Computed values

When Ca2SnSe2S [Imm2] is calculated with r2SCAN, the calculated energy gap is 1.51 eV. When trigonal Ba3CaFe2Se9 [P3m1, no. 156] is calculated with r2SCAN (remark: not the ground state), the volume is 28.2 A^3/atom. When BaAuIn3 [I4mm] is calculated with r2SCAN, the lowest optical phonon frequency at Γ (imaginary shown as negative) is 44.61 1/cm. When Zn2SnS4 [I-4] is calculated with r2SCAN, the lowest optical phonon frequency at Γ (imaginary shown as negative) is 94.31 1/cm, the average high-frequency dielectric constant is 5.716 and the static refractive index n(0) averaged over directions is 2.391. When monoclinic Ag2HgSnSSe3 [Cm, no. 8] is calculated with r2SCAN (remark: doubtful: the gap is so narrow that the bands may be crossed or inverted), the calculated direct band gap is 0.076 eV. When TaW4 [R-3m] (+2% biaxial strain in the (11-20) plane, other dimensions held) is calculated with PET-OMAD-S (machine-learned potential) (remark: without LO-TO splitting), the highest Γ-point phonon frequency is 180 1/cm. When K2SCl6 [C2/m] is calculated with PBEsol, the calculated energy gap is 1.98 eV. We ran r2SCAN on triclinic GaB4AsP3Sb [P1, no. 1] (remark: doubtful) and found that its electron band mass is 0.31 m_0. We ran PBEsol on monoclinic LiAg2NbSeS3 [Cm, no. 8] and found that its electron band mass is 1.21 m_0. We ran SOGGA11 on rhombohedral BaPt3 [R-3m, no. 166] and found that its mean density of states in a window of roughly ±0.2 eV centred on EF is 0.488 states/eV per atom. We ran PBEsol on Cd4SSe3 [Pm] and found that its volume is 27.2 A^3/atom. When hexagonal Ti2NP [P6_3/mmc, no. 194] is calculated with OFR2, the volume is 12.0 A^3/atom. We ran HSE06 on Ag4Sn2SeS3Te2 [P1] and found that its calculated energy gap is 1.11 eV. We ran PBEsol on rhombohedral CsK2Au3Bi2 [R-3m, no. 166] (with the lattice vectors of CsRb2Au3Bi2) (remark: without LO-TO splitting) and found that its highest Γ-point phonon frequency is 157 1/cm. When FeNi2CuN [P4/mmm] is calculated with r2SCAN+rVV10, the volume is 10.4 A^3/atom. When rhombohedral YZrAs2 [R-3m, no. 166] is calculated with PBEsol, the bulk modulus B0 is 105 GPa. We ran HSEsol+SOC on hexagonal BaPtZn [P-6m2, no. 187] and found that its calculated energy gap is 0.00 eV. We ran PET-MAD-S 1.6+D3(BJ) (machine-learned potential) on Ga5AsSb4 [Cm] and found that its volume is 27.1 A^3/atom. When SrThBr6 [R-3] (-1% biaxial strain in the (0001) plane) is calculated with PBEsol, the volume is 36.2 A^3/atom. We ran r2SCAN+D3(BJ) on ClF [P21/c] (at 4.5 GPa) (remark: without LO-TO splitting) and found that its highest Γ-point phonon frequency is 687 1/cm. When VCuAl [I4mm] (on the lattice of TaCuAl) is calculated with r2SCAN (remark: doubtful), the phonon resistivity ρph perpendicular to c at room temperature is 54.83 μΩ cm, the ρc (phonon-limited, 300 K) is 169.3 μΩ cm, the electron-phonon interaction constant lambda is 0.718 and the average distance an electron travels between collisions at room temperature is 3.207 nm. We ran r2SCAN on ScGaZnO4 [R3m] (+0.75% biaxial strain in the (0001) plane) and found that its (0001) out-of-plane strain is -0.695 %. When zinc-blende HgSe [F-43m] (-1% biaxial strain in the (110) plane) is calculated with PBEsol (remark: without LO-TO splitting), the highest Γ-point phonon frequency is 128 1/cm. As measured, unstrained HgSe (F-43m) has a highest zone-centre phonon of 133 cm⁻¹ (90 K, Raman scattering). We ran HSE06 on tetragonal SrCr2C2 [I4/mmm, no. 139] and found that its formation energy from the elements is 0.19 eV atom⁻¹.